Calculated properties

SOGGA run on Ta3VC2Si2 (Pm) finished: cell volume per atom = 13.0 Å3/atom
PBEsol run on TiRu3Al2 (Cmmm) finished: longitudinal sound velocity v_l (polycrystalline) = 6.654 km s⁻¹, polycrystalline shear wave velocity = 3.593 km s⁻¹, Debye temperature from elastic constants = 501.5 K
PBEsol run on Cd4HgSeTe4 (R3m) finished: elastic stiffness c44 = 12.34 GPa, ν_H = 0.352, longitudinal sound velocity v_l (polycrystalline) = 3.146 km s⁻¹, polycrystalline shear wave velocity = 1.504 km s⁻¹, Debye temperature from elastic constants = 157.0 K
SCAN+rVV10 run on SnPbSeTe (Pmn21) finished: formation enthalpy = -0.35 eV/atom
GW (G₀W₀@PBE) run on SrSnS2 (R-3m, rhombohedral), on the lattice of SrPbS2 finished: theoretical minimum direct band gap = 2.014 eV
PET-MAD-S 1.6 (machine-learned potential) run on Zr3Ti6CN2 (C2/m), +0.8% biaxial strain in the (001) plane finished: E(ε) − E(0) = 1.566 meV atom⁻¹, average in-plane normal stress (+ tensile, − compressive) = 2.116 GPa
rev-vdW-DF2 run on SrPdSb (P-6m2, hexagonal), +2% uniaxial strain along [1-100] finished: theoretical electronic band gap = 0.00 eV
PBEsol run on MoNiGe (Pnma, orthorhombic) finished: lowest optical-branch frequency at the BZ center (negative for an imaginary mode) = 83.55 cm^-1
SevenNet-l3i5+D3(BJ) (machine-learned potential) run on CdZn2Te3 (Cc, monoclinic) finished: lowest optical-branch frequency at the BZ center (negative for an imaginary mode) = 27.79 cm^-1
r²SCAN run on YIrH6 (R-3m, rhombohedral) finished: hole effective mass (harmonic mean over directions) = 0.312 m_e
r²SCAN run on Rb2TlI3 (Immm, orthorhombic), -1.5% biaxial strain in the (001) plane (remark: without LO-TO splitting) finished: ω_max(Γ) = 97 cm^-1
HSE06 run on RuRh2Pt (I-4m2, tetragonal) finished: Debye temperature from elastic constants = 476.7 K
r2SCAN+D3(BJ)-ATM run on Mg3Te2S (Cc), at 1 GPa finished: direction-averaged optical dielectric constant = 4.714, long-wavelength index of refraction (isotropic average) = 2.171
MACE-MPA-0 (machine-learned potential) run on YOs (P6_3/mmc, hexagonal) finished: formation enthalpy = -0.14 eV/atom
PBEsol run on tetragonal BaMoO4, +1.5% biaxial strain in the (001) plane (remark: without LO-TO splitting) finished: ω_max(Γ) = 888 cm^-1 [experiment: unstrained BaMoO4 (I41/a): highest zone-centre phonon = 892 cm⁻¹ (spontaneous Raman)]
HSE06 run on In2Al3As3Sb2 (Imm2) finished: theoretical electronic band gap = 1.04 eV
HSE06 run on BSi2As (I-42d, tetragonal), at 1.5 GPa finished: lowest optical-branch frequency at the BZ center (negative for an imaginary mode) = 156.5 cm^-1
PET-OMAD-S (machine-learned potential) run on YRhPtAu (Pmmm) (remark: without LO-TO splitting) finished: ω_max(Γ) = 198 cm^-1
PET-OMAD-S (machine-learned potential) run on Sr2Lu2Cu2Se3S3 (Cm) finished: formation enthalpy = -1.56 eV/atom
HSE06 run on LaYCN2O2 (P3m1), at 10 GPa finished: cell volume per atom = 14.1 Å3/atom
r²SCAN run on Au2Al2S3Se (C2, monoclinic) finished: lowest optical-branch frequency at the BZ center (negative for an imaginary mode) = 37.87 cm^-1, direction-averaged optical dielectric constant = 6.464, long-wavelength index of refraction (isotropic average) = 2.542
HSE06 run on Co2Ni3Ag (P4/mmm, tetragonal), +0.75% biaxial strain in the (001) plane finished: net magnetization = 1.12 Bohr magnetons per atom
r²SCAN run on Li2BaSbP (I4mm) (remark: doubtful: the gap is so narrow that the bands may be inverted) finished: hole effective mass (harmonic mean over directions) = 0.380 m_e
PBEsol run on Cs4SiGeS6 (Cm, monoclinic) finished: compression modulus = 16 GPa